At the SCAN level, C15 ZrV$_2$ [Fd$\bar{3}$m, cubic] (ε$_{biax}$ = +0.5% in the (110) plane) shows an atomic volume of 16 Å³ per atom. When unstrained ZrV2 (Fd-3m) is measured, the volume is 17.01 Å³/atom (diffraction).
According to rev-vdW-DF2, As2 Ca1 Ge1 Zn1 [P$\bar{6}$m2, hexagonal] has an atomic volume of 25 Å³ per atom.